Calculated properties

When SrCuAsF7 (P-1, no. 2) is calculated with r2SCAN (remark: the magnetic order is undecided), the maximum on-site magnetic moment is 0.76 μ_B, the magnetic polarization J is 0.08 T and the magnetic energy difference ΔE = E_other − EFM (lowest-energy other order) is 0.0 meV per magnetic atom.
We ran r2SCAN on PmUSn3 (P4/mmm) and found that its formation enthalpy is -0.39 eV per atom.
When As2O3 (P21/c) is measured, the volume is 16.25 Å³/atom (100 K, diffraction). When As2O3 (R3m, no. 160) is calculated with r2SCAN+U, the atomic volume is 18.6 Å³/atom.
We ran AFQMC on cohesion (with the RPA's size correction) on LiB2CN (Pnma, no. 62) and found that its atomisation energy per atom calculated with AFQMC is 5.61 eV per atom and its relative correlation contribution to the cohesive energy is 33 %.
We ran r2SCAN+U on Fe6InRh5O18 (P3, no. 143) and found that its maximum on-site magnetic moment is 3.91 μ_B, its magnetic polarization J is 0.00 T and its magnetic energy difference ΔE = E_other − EFM (lowest-energy other order) is -127 meV per magnetic atom.
We ran r2SCAN on BaHfSnTe5 (P-1, no. 2) and found that its density ρ is 6.05 g/cc and its crystal binding energy relative to isolated atoms is 3.80 eV per atom.
When Dy2Mo3Si4 (P2_1/c, no. 14) is calculated with r2SCAN, the density ρ is 8.02 g/cc, the ΔE vs. competing phases is -74 meV atom⁻¹ and the N(EF) is 0.33 per eV per atom.
We ran r2SCAN on YNb3O6 (Immm) and found that its magnetic moment is 0.00 Bohr magnetons per atom.
When Cr3ZnN (P-4m2, no. 115) (double counting: fixed, bands: pbesol, kelvin: 600) is calculated with PBEsol+DMFT at 600 K with a fixed double counting, paramagnetic, the DMFT gap in the paramagnetic phase is 0.0 eV, the maximum persistent local moment μ_loc (one Cartesian component, paramagnetic DMFT) is 2.90 μ_B and the largest DMFT instantaneous local moment m_inst along the spin quantisation axis is 3.29 μ_B.
When Co3ZnGa3 (Pmmm, no. 47) is calculated with r2SCAN, the density ρ is 8.30 g/cc, the ΔE vs. competing phases is 19 meV atom⁻¹, the crystal binding energy relative to isolated atoms is 3.60 eV per atom and the N(EF) is 0.25 per eV per atom.
We ran r2SCAN on Sr2MnOS3 (P1, no. 1) and found that its formation enthalpy is -2.02 eV per atom.
When B3AsP2 (Imm2, no. 44) is calculated with r2SCAN+rVV10, the magnetic moment is 0.00 Bohr magnetons per atom.
When NiAs-type IrSn is calculated with r2SCAN, the formation enthalpy is -0.25 eV per atom.
We ran r2SCAN on Hf2Mn3Al (P6_3/mmc, no. 194) (NM calculation) and found that its atomic volume is 14.4 Å³/atom.
When Sr2PdPt (Amm2, no. 38) is calculated with r2SCAN+rVV10, the magnetic moment is 0.00 Bohr magnetons per atom.
We ran r2SCAN+rVV10 on the CsNdTe4(001) surface (P4/nbm, no. 125) (remark: 4f levels left out) and found that its ionization potential is 1.36 eV.
When CaLa3NiPd11 (Fmm2, no. 42) is calculated with r2SCAN, the formation enthalpy is -0.68 eV per atom.
When Sr2VO4F (C2/c, no. 15) is calculated with r2SCAN, the calculated min. direct gap is 4.40 eV.
When Cu4HfO4 (Pcca, no. 54) is calculated with r2SCAN+rVV10, the atomic volume is 12.6 Å³/atom.
When Y2Pt3Si (P2_1/c, no. 14) is calculated with r2SCAN, the density ρ is 11.39 g/cc, the ΔE vs. competing phases is 27 meV atom⁻¹, the crystal binding energy relative to isolated atoms is 6.27 eV per atom and the N(EF) is 0.36 per eV per atom.
We ran r2SCAN on ScRuSn2 (Cmce, no. 64) and found that its atomic volume is 21.8 Å³/atom.
When Cs4CaCr3I12 (Im-3, no. 204) is calculated with r2SCAN+rVV10, the G-modulus is 13 GPa and the modulus of elasticity in tension is 32 GPa.
We ran r2SCAN+U on Fe15ScO24 (R-3, no. 148) and found that its calculated min. direct gap is 2.21 eV.
When Fe2Co2Rh (R-3m, no. 166) is calculated with r2SCAN, the bulk modulus B is 203 GPa.